According to PBEsol+DMFT, Mg<sub>3</sub>MnO<sub>4</sub> (Pmmm, orthorhombic) (under biaxial strain of +1.6% in the (010) plane) has a largest persistent d-electron local moment in the paramagnet of 4.831 μ_B and a max. d-shell μ<sub>inst</sub> of 4.848 μ_B.
At the AM05 level, VCrB<sub>4</sub> (Pmma, orthorhombic) (in the VWB<sub>4</sub> lattice) shows a density of states N(E) averaged over approximately E<sub>F</sub> ± 0.4 eV of 0.563 states/eV per atom, a spin polarization near E<sub>F</sub> of 24.92 % and a highest spin magnetic moment among all atomic sites of 1.515 μ_B.
According to CHGNet 0.3.0 (machine-learned potential), Sn<sub>2</sub>Cu<sub>5</sub>S<sub>7</sub> (C2, monoclinic) (under biaxial strain of -1.2% in the (100) plane) has a cell volume per atom of 19.8 Å³ per atom. In the lab, unstrained Sn2Cu5S7 (C2) shows a volume of 19.59 Å³/atom (293 K, diffraction).
According to hybrid DFT (HSE06), Co<sub>2</sub>CrGaO<sub>6</sub> (R3, rhombohedral) has a calculated bandgap energy of 2.82 eV.
At the DFT (PBEsol) level, MgNiO2 (Pmmm) shows a highest spin magnetic moment among all atomic sites of 1.241 μ_B.
According to DFT (LDA), Pd<sub>6</sub>AuCu (P4/mmm, tetragonal) (under uniaxial strain of +2.4% in the [001] direction, other dimensions fixed) has a density of states N(E) averaged over approximately E<sub>F</sub> ± 0.2 eV of 1.092 states/eV per atom.
At the DFT (LDA) level, SrCa<sub>3</sub>Po<sub>4</sub> (Pm-3m, cubic) shows a median optical transition energy E<sub>med</sub> of 4.024 eV.
At the vdW-DF2 level, InSiTe<sub>3</sub> (P-31m, trigonal) (under biaxial strain of -0.5% in the (0001) plane) shows a cell volume per atom of 35.6 Å³ per atom.
According to DFT (r2SCAN), Fe<sub>2</sub>NiZnC (P4/mmm, tetragonal) (↑↑↓) has a calculated bandgap energy of 0.00 eV.
According to DFT (PBEsol), Hg<sub>3</sub>Pb<sub>2</sub>S<sub>2</sub>Te<sub>3</sub> (Cm, monoclinic) has a calculated bandgap energy of 0.58 eV.
According to DFT (r2SCAN), Ca<sub>3</sub>Ag<sub>2</sub>Ga (P4/mmm, tetragonal) (under biaxial strain of +2% in the (100) plane, other dimensions fixed) has a calculated bandgap energy of 0.00 eV.
According to DFT (r2SCAN), Co3RuAg6Cu6 (Pm) (-0.5% uniaxial strain along [100]) has a magnetic moment of 0.42 Bohr magnetons per atom.
According to DFT (PBEsol), Pb<sub>2</sub>SnZnTe<sub>4</sub> (P4/mmm, tetragonal) has a density of states N(E) averaged over approximately E<sub>F</sub> ± 0.2 eV of 0.229 states/eV per atom.
According to vdW-DF, AgRbLi2Te2 (P4mm) (remark: without LO-TO splitting) has a highest optical phonon frequency at Γ of 382 cm-1.
According to PBEsol+DMFT, Ti<sub>2</sub>I<sub>5</sub>Br (Cm, monoclinic) has a largest persistent d-electron local moment in the paramagnet of 1.028 μ_B and a max. d-shell μ<sub>inst</sub> of 1.497 μ_B.
According to PET-MAD-S 1.6 (machine-learned potential), Ti<sub>2</sub>Nb<sub>3</sub>Ru<sub>5</sub> (P4/mmm, tetragonal) (under 2.5 GPa pressure) has a cell volume per atom of 15.2 Å³ per atom.
At the DFT (r2SCAN) level, Al<sub>4</sub>Se<sub>4</sub>TeS (Pmm2, orthorhombic) (under biaxial strain of -1.5% in the (100) plane) shows a calculated min. direct gap of 2.927 eV.
At the hybrid DFT (HSE06) level, LaNi2Ge (Cmcm) (+0.8% biaxial strain in the (001) plane) shows a calculated bandgap energy of 0.00 eV.
According to DFT (LDA), SeOI<sub>2</sub> (Pmmn, orthorhombic) has a shear modulus (VRH average) of 15.44 GPa, an E<sub>Hill</sub> of 38.77 GPa and a Poisson's ratio (Hill) of 0.256.
According to PBEsol+SOC, SrMnP (P4/nmm, tetragonal) (under 3 GPa pressure) has a magnetic moment of 0.51 Bohr magnetons per atom.
According to rSCAN, RbCuF<sub>6</sub> (R-3m, rhombohedral) (remark: doubtful: it includes the strain energy of another functional's geometry) has a formation energy per atom of -1.56 eV/atom.
At the DFT (r2SCAN) level, Ni2Au3CuSn6 (P-31c) (at 12 GPa) shows an a-axis lattice constant of 6.966 angstrom, a cell length c of 10.36 angstrom, a crystal density of 11.32 g/cm3, a mean nearest-neighbor separation of 2.556 angstrom, a minimum first-shell distance around Sn of 2.550 angstrom and a longest Sn–neighbour distance in the first coordination sphere of 2.773 angstrom.
According to PET-MAD-S 1.6 (machine-learned potential), In6PAs2Sb3 (P1) (remark: without LO-TO splitting) has a highest optical phonon frequency at Γ of 292 cm-1.
According to DFT (PBEsol), BaSr<sub>3</sub>S<sub>4</sub> (P4/mmm, tetragonal) has a hole effective mass (harmonic mean over directions) of 0.512 m₀, a shear modulus (VRH average) of 31.49 GPa, an E<sub>Hill</sub> of 78.37 GPa, an elastic stiffness c11 of 90.45 GPa and an elastic stiffness c12 of 44.39 GPa.